Computed values

triclinic In$_2$Si$_2$S$_3$O$_3$ [P1, #1], -2% uniaxial strain along [001] by DFT-HSE06 -> computed electronic band gap 2.6 eV
monoclinic As (arsenic) [C2/m, #12] by DFT (LDA) -> V/N 21 Å³/atom [measured: As (R-3m): volume 21.30 Å³/atom (4 K, diffraction)]
rhombohedral ZnInF$_6$ [R-3, #148] by DFT-r2SCAN -> a 5.166 Å, lattice parameter c 13.89 Å, ρ$_{calc}$ 4.566 g/cm3, mean NN distance 1.948 Å, shortest center-to-vertex distance in the Zn coordination polyhedron 1.931 Å, distance from Zn to its farthest first-shell neighbor 1.931 Å
orthorhombic Sr$_2$CdAsSb [Cmc2$_1$, #36], +0.5% biaxial strain in the (010) plane by TASK -> computed electronic band gap 1.3 eV
Sc3LuO6 [P3m1] by optPBE-vdW -> E$_f$ -3.7 eV atom⁻¹
ZrO2 [Pbca] by DFT-r2SCAN -> computed lowest direct bandgap 4.370 eV [measured: ZrO2 (monoclinic, P21/c): smallest direct gap 5.3 eV (electron energy loss spectroscopy)]
monoclinic Sr$_2$CaZn$_2$P$_4$ [C2/m, #12] by DFT-HSE06 -> V/N 22 Å³/atom
tetragonal Ga$_4$PAs$_2$Sb [P-4m2, #115] by WC -> V/N 24 Å³/atom
triclinic Ga$_6$N$_2$P$_2$SbAs [P1, #1] by DFT-r2SCAN -> electronic DOS in a window of about ±0.4 eV centered on the Fermi energy 0.042 states/eV per atom
tetragonal GaAl$_4$N$_5$ [I4/m, #87] by WC -> computed electronic band gap 3.3 eV
tetragonal LiCu$_2$SbS$_4$ [I-42m, #121] by r2SCAN+D4 -> E$_f$ -0.6 eV atom⁻¹
ZrV2N [P4/nmm] by LDA+SOC -> computed electronic band gap 0.0 eV
orthorhombic La$_4$Pt$_2$Cu$_3$Ag$_3$ [Fmm2, #42] by DFT-r2SCAN (remark: doubtful: the cell and its end members may not have kept one structure) -> mixing enthalpy with respect to Pmm2 La$_2$PtCu$_3$ and Pmm2 La$_2$PtAg$_3$ 16.70 meV atom⁻¹
rhombohedral CaHOF [R3m, #160], +1.6% biaxial strain in the (0001) plane, other dimensions held by SevenNet-l3i5 (machine-learned potential) -> min. optical phonon freq. at Γ (imag. as negative) 214.2 1/cm
rhombohedral NaIrTe$_2$ [R3m, #160] by DFT-PBEsol -> electron effective mass m* 0.20 m_e
KLi5F6 [C2/m] by DFT-HSE06 -> E$_f$ -2.9 eV atom⁻¹
orthorhombic ScGaAl$_2$N$_4$ [Cmmm, #65], -1.5% uniaxial strain along [100] by TM -> computed electronic band gap 2.2 eV
cubic PdNiIn$_2$ [Fm-3m, #225] by DFT-PBEsol -> min. optical phonon freq. at Γ (imag. as negative) 98.51 1/cm
monoclinic TlNbOBr$_4$ [C2, #5], +5.4% shear strain between [010] and [100] by r2SCAN+rVV10 -> total energy per atom referenced to zero strain 2.946 meV atom⁻¹, τ$_{shear}$ 0.645 GPa
tetragonal CoAl$_2$ [I4/mmm, #139] by PET-OMAD-S (machine-learned potential) -> second-order elastic constant C$_{11}$ 150.6 GPa, second-order elastic constant C$_{12}$ 169.9 GPa, second-order elastic constant C$_{13}$ 117.7 GPa, second-order elastic constant C$_{33}$ 213.1 GPa, second-order elastic constant C$_{44}$ 132.7 GPa
tetragonal Mn$_2$Sn [I4/mmm, #139] by PBEsol+SOC -> electronic DOS in a window of about ±0.2 eV centered on the Fermi energy 1.104 states/eV per atom, maximum local spin moment 2.091 Bohr magnetons, largest absolute orbital contribution to an atom's magnetic moment 0.004 Bohr magnetons
Re2S2SeTe [P3m1] by rVV10 -> electronic DOS in a window of about ±0.2 eV centered on the Fermi energy 0.747 states/eV per atom, modulus of rigidity (Hill average) 24.11 GPa, isotropic Young's modulus in the Voigt–Reuss–Hill (VRH) scheme 62.68 GPa, second-order elastic constant C$_{11}$ 141.2 GPa, second-order elastic constant C$_{12}$ 16.94 GPa, second-order elastic constant C$_{13}$ 31.90 GPa
hexagonal Sr$_2$AuCuAs$_2$ [P-6m2, #187] by TM -> E$_f$ -0.8 eV atom⁻¹
monoclinic Zr$_2$Ta$_2$CN [P2/m, #10] by DFT-PBEsol -> bulk modulus K 197 GPa
orthorhombic LaSe$_2$ (lanthanum diselenide) [Immm, #71], +0.75% biaxial strain in the (010) plane by MACE-MPA-0 (machine-learned potential) -> V/N 30 Å³/atom
1T-HfSe2 [P-3m1], at 1 GPa by HSE06+D3(BJ) -> V/N 23 Å³/atom
tetragonal RbLiMgS$_2$ [I-4m2, #119] by TASK -> m$_h$* (harmonic average over directions) 1.408 m_e
monoclinic Zr$_2$TiPdSi$_4$ [Pm, #6] by DFT-HSE06 (remark: doubtful: it includes the strain energy of another functional's geometry) -> E$_f$ -0.7 eV atom⁻¹
SrPt3Tl2 [P6/mmm] by HSEsol+SOC -> V/N 21 Å³/atom
Ca2Mg3Au [R-3m] by optPBE-vdW (remark: doubtful) -> electronic DOS in a window of about ±0.2 eV centered on the Fermi energy 0.679 states/eV per atom
tetragonal NiPtAl$_2$ [I-4m2, #119] by DFT-PBEsol -> bulk modulus K 186 GPa
rhombohedral MoZn$_2$ [R-3m, #166], on the lattice of MoPd2 by DFT-PBEsol -> product of resistivity and electron mean free path in the ab plane 8.165 10⁻¹⁶ Ω m², ρ$_{0λ}$ along c 17.66 10⁻¹⁶ Ω m²